Calculated properties

1. Al₂Ir₃Ti₃ (space group P4/mmm): r2SCAN meta-GGA shear modulus 102 GPa, Young's modulus 261 GPa
2. BaAg2Se2 (space group P-3m1): r²SCAN+rVV10 formation energy from the elements -1.03 eV/atom
3. NaCr2S4 (space group P2/m): r²SCAN, under hydrostatic pressure bulk modulus from hydrostatic compression 41 GPa
4. LiNb₂O₅ (space group Cmcm): the RPA on the volume (on r²SCAN's orbitals) RPA equilibrium volume 12.49 Å3/atom
5. D022 Pt₃V: r2SCAN meta-GGA volume 14.7 Å3/atom; vs experimental value: volume = 14.58 Å³/atom (diffraction)
6. C₆NbZr₅ (space group C2/m), (101̄) slab: r2SCAN meta-GGA specific surface energy 1.62 J/m^2
7. K2Sn2Se5 (space group C2/c): r²SCAN+rVV10 formation energy from the elements -0.86 eV/atom
8. In2Se2S (space group R3m): HSE06 hybrid DFT calculated min. direct gap 1.59 eV
9. Hf3Ni7 (space group P-1), (1-10) surface, no spin: r2SCAN meta-GGA specific surface energy 2.37 J/m^2
10. Ba₃OSb₂ (space group Pbam): diffusion Monte Carlo on cohesion (with LDA's fixed nodes, against r²SCAN) diffusion Monte Carlo correction to the cohesive energy -0.09 eV/atom
11. Ca₄Na₃O₁₅P₃Te (space group P6₃): r2SCAN meta-GGA D_calc 3.34 g cm⁻³, formation energy with respect to competing phases -3 meV/atom, E_coh per atom 5.30 eV/atom
12. Ba2GeS4 (space group Pnma): HSE06 hybrid DFT calculated bandgap energy 3.36 eV